Q: What does HISS give for Al6 Fe1 Ga2 (No. 189)?
A: The volume is 16 A^3/atom.

Q: What does HSE06 give for Mg1 Nb1 Ni2 (No. 123)?
A: The volume is 14 A^3/atom.

Task: estimate the HSE06 result for Cu1 Hf1 Ni1 Rh1 (No. 47) (+1.6% biaxial strain in the (001) plane).
Answer: volume 14 A^3/atom

Q: What does LDA give for zirconium trialuminide (No. 123)?
A: The volume is 17 A^3/atom.
Measurements on Al3Zr (I4/mmm) find a volume of 17.34 Å³/atom (diffraction).

Task: estimate the MS-B86bl result for Ni2 Pt1 Sc1 (No. 123) (at 10 GPa).
Answer: volume 13 A^3/atom

Task: estimate the LDA result for 3R-tungsten diselenide (+0.5% biaxial strain in the (0001) plane).
Answer: volume 20 A^3/atom
Measurements on unstrained WSe2 (P63/mmc) find a volume of 20.15 Å³/atom (diffraction).

Q: What does PET-MAD-S 1.6 (machine-learned potential) give for lanthanum yttrium oxide (No. 74)?
A: The volume is 15 A^3/atom.

Task: estimate the BEEF-vdW result for Pt1 Sn1 (No. 198).
Answer: volume 21 A^3/atom
As measured, Pt1 Sn1 (P63/mmc) has a volume of 19.78 Å³/atom (diffraction).